hcp Ag / SCAN+rVV10 / average DOS within approximately ±0.4 eV of the Fermi level 0.279 states/eV per atom
cubic antiperovskite Ca3SnO, +2.25% biaxial strain in the (110) plane / r2SCAN+D3(BJ) / volume 22.8 Å³ per atom; vs observed: unstrained Ca3SnO (Pm-3m): volume 22.59 Å³/atom (diffraction)
Mg2AuGaSe4 [I-42m, No. 121] / HSE06 / lowest ω_opt(Γ) (< 0 if imaginary) 15.34 1/cm
Ag2CdSiS4 [Pmn21], +0.8% biaxial strain in the (010) plane / PBEsol+D3 / volume 21.1 Å³ per atom
Ti6PdPt [Pm-3, No. 200], +2.25% biaxial strain in the (110) plane / PET-OMat-S (machine-learned potential) (remark: without LO-TO splitting) / highest Γ-point phonon frequency 314 1/cm
HgGeS [P3m1, No. 156], -1.2% biaxial strain in the (0001) plane / r2SCAN+rVV10 / lowest ω_opt(Γ) (< 0 if imaginary) 20.80 1/cm
CdSnPAs [I212121], +1% biaxial strain in the (100) plane / r²SCAN / maximum first-shell bond length around phosphorus 2.589 Å / strain perpendicular to the (100) plane -1.159 %
wurtzite GaP [P63mc], +3.6% biaxial strain in the (10-10) plane, other dimensions held / r²SCAN / elastic strain energy 32.49 meV atom⁻¹ / average in-plane normal stress (+ tensile, − compressive) 6.733 GPa